Simulation summary

GFN1-xTB (tight binding) run on ordered Sn0.125Si0.875 in P-43m, No. 215 finished: volume = 23.0 Å³ per atom
HSE06@PBE run on InGaAlN3 in P3m1 finished: calculated band gap = 1.80 eV
r2SCAN run on AgSr2CBr in P4/mmm finished: calculated band gap = 0.00 eV
PBE+D3(BJ) run on HfReS3Se in P3m1, No. 156, +3% [1-100]/[0001] shear strain finished: density of states within about 0.2 eV of the Fermi level = 0.474 states/eV per atom, energy relative to the unstrained cell = 0.566 meV/atom, shear stress = 0.291 GPa
PBEsol run on MoRu2Ir2Al4 in P3m1, No. 156 finished: calculated band gap = 0.00 eV
GFN1-xTB (tight binding) run on ordered W0.5Mo0.5S2 in P-6m2, No. 187, +3% biaxial strain parallel to (0001) (remark: doubtful: it relaxed to a cell whose proportions differ from the given one's by over 8%) finished: volume = 18.2 Å³ per atom
r2SCAN+D3(BJ)-ATM run on B1 MgS, under 2.5 GPa pressure (remark: without LO-TO splitting) finished: highest zone-center phonon frequency = 267 cm⁻¹ [expt.: MgS (Fm-3m) at ambient pressure: highest zone-centre phonon = 240 cm⁻¹ (infrared spectroscopy)]
PBEsol run on InSe in Pnnm, No. 58, in the InS lattice finished: bulk modulus = 60 GPa [expt.: unstrained InSe (3-layer polytype, R3m): bulk modulus = 35 GPa (ultrasonic measurement)]